GGA-PBEsol predicts that Cd2Mg2Te3Se in C2, #5 (-1.5% biaxial strain in the (001) plane, other dimensions held) has a hole eff. mass (directional harmonic avg.) of 0.285 m_0, an E(ε) − E(0) of 4.508 meV/atom and an average of the two in-plane principal stresses (tension taken as positive) of -1.438 GPa.
LDA predicts that RuPdNiSi6 in P3m1 has a volumetric mass density of 5.628 g/cm3, a nearest-neighbor distance averaged over all atoms of 2.364 Å, a unit cell dimension a of 3.910 Å, a c-axis lattice parameter of 9.689 Å and an average nearest-neighbor distance at the 8-coordinate Pd site of 2.452 Å.
HSE06@PBE gives a sheet of ZrS2 (+2.4% uniaxial strain in its plane, at right angles to a shortest lattice vector) an ionization potential of 6.92 eV.
WC predicts that AlScY2O6 in R-3, #148 has an effective mass of electrons of 0.85 m_0.
GGA-PBE predicts that WMoN2 in P-6m2, #187 has a density of states within about 0.2 eV of the Fermi energy of 0.527 states/eV per atom.
CHGNet 0.3.0 (machine-learned potential) predicts that Zn3MgO4 in Cm, #8 has an average volume per atom of 12.4 Å^3/atom.
PBE+U predicts that Na3Ba2VO6 in Fddd has a unit cell dimension a of 6.940 Å, a cell length b of 9.802 Å and a c-axis lattice parameter of 22.20 Å.
GGA-PBE predicts that NiIr in R-3m, #166 has a density of states within about 0.4 eV of the Fermi energy of 1.460 states/eV per atom.
PBE+D3 gives ZnMgO2 in P3m1, #156 (-1% biaxial strain in the (0001) plane) an average volume per atom of 12.0 Å^3/atom.
GGA-PBEsol predicts that Al2NiCo in P2/m, #10 (-0.75% biaxial strain in the (010) plane) has a total magnetic moment per atom of 0.15 μ_B/atom.
In the lab, unstrained K2Se3 (Cmc21) shows a volume of 30.89 Å³/atom (diffraction). CHGNet 0.3.0 (machine-learned potential) predicts that K2Se3 in Cmc21, #36 (-3% biaxial strain in the (010) plane) (remark: doubtful: it relaxed to a cell whose proportions differ from the given one's by over 8%) has an average volume per atom of 32.3 Å^3/atom.
r²SCAN predicts that Ga2La in P6/mmm, #191 has a lowest zone-center optical phonon frequency (negative if imaginary) of 56.58 1/cm.